Computed values

Cr4MgGa (space group P4/nmm, tetragonal) (cell parameters taken from Cr4AlGa) was studied in r2SCAN (remark: doubtful), where its net spin moment equals 0.03 μB/atom.
LiSmAu2P2 (space group P-3m1, trigonal) was studied in PET-OMat-S (machine-learned potential) (remark: without LO-TO splitting), where its highest optical phonon frequency at Γ equals 261 cm-1.
Within PBEsol+DMFT, silver chromium thiophosphate (space group P2/c, monoclinic) (+2.4% axial strain in the [001] direction) (remark: not the ground state) is found to have a max. long-lived d moment (PM state) of 3.166 μB and a maximum short-time (τ = 0) d-shell moment of 3.370 μB.
Pt5Zn3 (space group Cmmm, orthorhombic) (+2% axial strain in the [001] direction) was studied in HSE06, where its D(E) averaged from about 0.2 eV below to about 0.2 eV above E_F equals 0.356 states/eV per atom.
MgPb3Sn2Se6 (space group P3m1) (+2% uniaxial strain along [11-20]) was studied in LDA, where its E(ε) − E(0) equals 2.118 meV per atom and its uniaxial stress (+ tensile, − compressive) equals 1.334 GPa.
scandium(III) telluride (space group Fddd, orthorhombic) was studied in LDA (remark: doubtful: it includes the strain energy of another functional's geometry), where its enthalpy of formation equals -1.26 eV per atom.
Within GW (G0W0@HSE06), W2MoSe6 (space group P-6m2, hexagonal) (under biaxial strain of +1.5% in the (0001) plane, other dimensions fixed) is found to have a calculated min. direct gap of 1.937 eV.
C7H7NO3S (space group P-1, triclinic) was studied in GW (G0W0@r2SCAN), where its calculated bandgap energy equals 4.47 eV.
A 2D sheet of aluminum monoselenide (ε_biax = -2% in plane) was studied in rev-vdW-DF2 (remark: without LO-TO splitting), where its highest optical phonon frequency at Γ equals 462 cm-1.
Within GAM, NbCu3Al2 (space group P63/mmc) is found to have an average volume per atom of 14.1 A^3/atom.
Sr2LaTaO6 (space group R-3) (on the lattice of Ba2LaTaO6) was studied in HSE06, where its average nearest-neighbor distance equals 2.170 Å and its average distance from the Sr site to its 3 nearest neighbors equals 2.564 Å.
Within rVV10, SiH3F2NOS (space group P-1, triclinic) (at p = 0.5 GPa) is found to have an average volume per atom of 12.7 A^3/atom.
Within HSE06, Lu4NO3 (space group Pm-3m, cubic) is found to have an average volume per atom of 13.0 A^3/atom.
Within SevenNet-l3i5 (machine-learned potential), IrGe (space group C2/m, monoclinic) is found to have an enthalpy of formation of -0.26 eV per atom. When IrGe (Pnma) is measured, the formation enthalpy is -66.21 kJ/mol (direct synthesis calorimetry).
Within r2SCAN, ScNiGa (space group P-62m, hexagonal) (cell parameters taken from ScPdGa) is found to have an average nearest-neighbor distance of 2.677 Å and an average distance from the Ni site to its 9 nearest neighbors of 2.743 Å.
Within HSE06, CaLiGa3 (space group I-4m2) is found to have a second-order elastic constant C33 of 86.49 GPa, a second-order elastic constant C44 of 30.80 GPa, a polycrystalline Poisson's ratio ν (Hill average) of 0.239, a polycrystalline P-wave velocity of 4.609 km s⁻¹, a speed of sound (shear waves, polycrystal) of 2.700 km s⁻¹ and an elastic Debye temperature θ_D of 329.9 K.
Within PBEsol, silver thiophosphate (space group Pmn2_1, orthorhombic) ([001], [010] shear strain component = +6.75%) is found to have an electron effective mass of 0.20 m_e.
Cu2Bi2TiO4SeS (space group Cmcm, orthorhombic) was studied in r2SCAN, where its enthalpy of formation equals -1.33 eV per atom.
Sr2PtLi (space group R3m) (on the lattice of Sr2PtZn) was studied in PBEsol, where its D(E) averaged from about 0.2 eV below to about 0.2 eV above E_F equals 0.657 states/eV per atom.
CePd2Zn3 (space group P6/mmm, hexagonal) was studied in r2SCAN, where its D(E) averaged from about 0.2 eV below to about 0.2 eV above E_F equals 1.668 states/eV per atom, its electron spin polarization in an energy window around E_F equals 64.64 % and its maximum spin magnetic moment on a single atom equals 0.727 μB.
Hf2CrMn (space group Fm-3m, cubic) (-1% axial strain in the [111] direction) was studied in LDA, where its net spin moment equals 0.53 μB/atom.
Li2PbCrO4 (space group I-42m) was studied in PBEsol (remark: doubtful: the cell is unstable against strain in DFT), where its second-order elastic constant C44 equals 16.01 GPa, its polycrystalline Poisson's ratio ν (Hill average) equals 0.378, its polycrystalline P-wave velocity equals 4.507 km s⁻¹, its speed of sound (shear waves, polycrystal) equals 1.998 km s⁻¹ and its elastic Debye temperature θ_D equals 293.8 K.
Zr8Pt4Zn3Hg (space group Immm) (+3% biaxial strain in the (001) plane) was studied in r2SCAN, where its D(E) averaged from about 0.4 eV below to about 0.4 eV above E_F equals 0.787 states/eV per atom, its E(ε) − E(0) equals 17.17 meV per atom and its average in-plane normal stress (+ tensile, − compressive) equals 5.440 GPa.
Within PET-MAD-S 1.6 (machine-learned potential), zinc nitride (space group R-3c, rhombohedral) is found to have an average volume per atom of 11.3 A^3/atom.
Within PET-OMat-S (machine-learned potential), Zn3STe2 (space group P1, triclinic) is found to have an enthalpy of formation of -0.40 eV per atom.
Within mTASK, C4N4O4Sn (space group P2_1/c, monoclinic) is found to have a calculated bandgap energy of 5.51 eV.
Within r2SCAN50, Ga2Al2AsSb3 (space group Pmm2, orthorhombic) (ordered Pm structure) (remark: doubtful: it includes the strain energy of another functional's geometry) is found to have a ΔE vs. Pmm2 order of 1.026 meV per atom.
Within PBEsol, TiNbNi2Zn2 (space group P-3m1, trigonal) (under biaxial strain of +1.5% in the (0001) plane, other dimensions fixed) is found to have a calculated bandgap energy of 0.00 eV.
Within LDA, TaMnPd6 (space group P4/mmm, tetragonal) is found to have a D(E) averaged from about 0.2 eV below to about 0.2 eV above E_F of 0.306 states/eV per atom, an electron spin polarization in an energy window around E_F of 34.96 %, a maximum spin magnetic moment on a single atom of 3.729 μB, a magneto-crystalline anisotropy energy per atom (positive values indicate an easy axis) of -0.002 meV per atom, a uniaxial magnetocrystalline anisotropy constant K_u (positive for easy axis) of -0.023 MJ/m³ and an element-resolved orbital moment for the most magnetic element of 0.031 μB.
SrAl2SnO6 (space group P4/mmm, tetragonal) was studied in rigid-ion Morse (force field), where its lowest ω_opt(Γ) (< 0 if imaginary) equals -139.7 cm-1.
Within HSE06+BSE, scheelite strontium tungstate (space group I4_1/a, tetragonal) (+3% axial strain in the [110] direction) is found to have a binding energy of the lowest zero-momentum exciton of 1.830 eV, an energy of the lowest optically active exciton of 4.558 eV and a n(589 nm) with excitonic effects of 1.934. When unstrained SrWO4 (I41/a) is measured, the refractive index is 1.8618 (at 589 nm, in the basal plane).
WAlO4 (space group C2/m, monoclinic) was studied in r2SCAN, where its length of lattice vector a equals 9.120 Å, its b equals 5.734 Å, its cell parameter along the c axis equals 4.565 Å, its volumetric mass density equals 7.654 g/cm^3 and its average nearest-neighbor distance equals 1.897 Å. In the lab, it shows a = 9.069, b = 5.705, c = 4.541 Å (X-ray diffraction, on the paper's own axes) and a density of 7.69 g/cm³ (single crystal).